Calculated properties

We ran r2SCAN+D3(BJ) on hydrogen chloride (space group I4mm) (at 1 GPa) (remark: doubtful) and found that its V/N is 17 Å³ per atom. Experimentally, HCl (Cmc21) at ambient pressure has a volume of 19.77 Å³/atom (diffraction).
When C5Si7 (space group P3m1) (at 4.5 GPa) is calculated with DFT-PBEsol (remark: doubtful: the k-mesh, or the interpolation on it, may be too coarse), the V/N is 11 Å³ per atom.
When boron nitride (space group P-6m2) ((0001)-plane biaxial strain: +1.5%) is calculated with DFT (LDA), the V/N is 9 Å³ per atom. Measurements on unstrained BN (F-43m) find a volume of 5.91 Å³/atom (diffraction).
We ran DFT-PBEsol on Cl6 Cs1 Pb2 Rb1 (space group P4/mmm) and found that its V/N is 35 Å³ per atom.
When HfZrSnS6 (space group P3m1) (+1% biaxial strain in the (0001) plane) is calculated with PBE+D3(BJ), the V/N is 22 Å³ per atom.
We ran PBE+D3 on Hg1 Sr1 (space group Pm-3m) and found that its V/N is 31 Å³ per atom. In the lab, it shows a volume of 30.16 Å³/atom (diffraction).
We ran DFT-PBE on Sn2 V1 (space group Fddd) and found that its V/N is 21 Å³ per atom. In the lab, it shows a volume of 20.24 Å³/atom (diffraction).
We ran rigid-ion Morse (force field) on Ge1 O8 Si2 Ti1 (space group P-1) (at 8 GPa) and found that its V/N is 9 Å³ per atom.
When rhodochrosite (MnCO3) (space group R-3c) is calculated with PET-OMat-S (machine-learned potential) (remark: not the ground state), the V/N is 11 Å³ per atom. Experimentally, it has a volume of 10.29 Å³/atom (295 K, diffraction).
We ran PET-MAD-S 1.6 (machine-learned potential) on Ge1 In1 (space group P63/mmc) and found that its V/N is 24 Å³ per atom.
When Al2 In1 O6 Sc1 (space group R3) is calculated with SevenNet-l3i5 (machine-learned potential), the V/N is 10 Å³ per atom.
We ran DFT-PBEsol on Ag2 As1 Ba2 P1 (space group P-6m2) and found that its V/N is 26 Å³ per atom.